First-principles data

With rev-vdW-DF2, we obtain for CuSr [R-3m] a formation energy per atom of -0.12 eV/atom.
Calculations on BiY$_{2}$O$_{2}$ [I4/mmm] with HSE06 hybrid DFT yield an average volume per atom of 20.1 Å3/atom.
Calculations on Cd$_{5}$Mg$_{2}$STe$_{6}$ [R3m] with B3LYP+SOC yield an average volume per atom of 34.8 Å3/atom.
Calculations on Mg2Zn4Se3S2Te [P1] with HSE06 hybrid DFT yield an average volume per atom of 24.0 Å3/atom.
Calculations on IrTiGe [P-6m2] with HSE06 hybrid DFT yield a single-crystal elastic constant C13 of 84.71 GPa, a single-crystal elastic constant C33 of 382.9 GPa, a single-crystal elastic constant C44 of 63.92 GPa, a Hill-averaged Poisson ratio of 0.323, an isotropic aggregate V$_{P}$ of 5.372 km s⁻¹ and a transverse wave speed c$_{T}$ in a polycrystalline solid of 2.745 km s⁻¹.
Calculations on NiLa [R-3m] with r2SCAN meta-GGA yield a density of 6.255 g/cm³, an average nearest-neighbour interatomic distance of 2.670 Å, an a-axis lattice constant of 4.074 Å, a unit-cell edge length c of 21.90 Å and an average Ni-site bond length (3 nearest neighbors) of 2.352 Å.
Calculations on PbBaSe$_{2}$ [P6$_{3}$/mmc] (at the lattice parameters of BaCaSe$_{2}$) with r2SCAN meta-GGA (remark: without LO-TO splitting) yield a highest-frequency Γ mode without LO–TO splitting of 182 1/cm.
Calculations on K2PtSe2 [Immm] with HLE16 yield an average high-frequency dielectric constant of 5.033 and a directionally averaged long-wavelength refractive index of 2.244.
With N12, we obtain for RuYNaH$_{6}$ [F-43m] a static ε$_{r}$ of 12.4.
With r2SCAN meta-GGA, we obtain for FeCr2S4 [C2/m] (-2.4% biaxial strain in the (001) plane, other dimensions held) a softest optical mode frequency at q = 0 (negative if unstable) of 149.7 1/cm.
As measured, Mg2V2O7 (P-1) has a static permittivity of 10.5 (polycrystal, microwave dielectric measurement). With DFT (PBEsol), we obtain for Mg2V2O7 [P-1] a static ε$_{r}$ of 12.6.
With r2SCAN0, we obtain for elpasolite (AlK$_{2}$NaF$_{6}$) a calculated min. direct gap of 10.97 eV.
Calculations on ordered ZnS$_{0.2}$Te$_{0.8}$ [Imm2] with DFT (PBEsol) yield a formation energy per atom of -0.46 eV/atom.
Calculations on Al$_{3}$In$_{2}$P$_{4}$Sb [Cm] with MACE-MPA-0 (machine-learned potential) yield a softest optical mode frequency at q = 0 (negative if unstable) of 63.47 1/cm.
With HSE06 hybrid DFT, we obtain for SrInClBr2 [P21/m] a calculated band gap of 3.67 eV.
Calculations on Al$_{3}$In$_{4}$As$_{2}$Sb$_{5}$ [R3m] (+3% uniaxial strain parallel to [0001]) with r2SCAN meta-GGA (remark: without LO-TO splitting) yield a highest-frequency Γ mode without LO–TO splitting of 336 1/cm.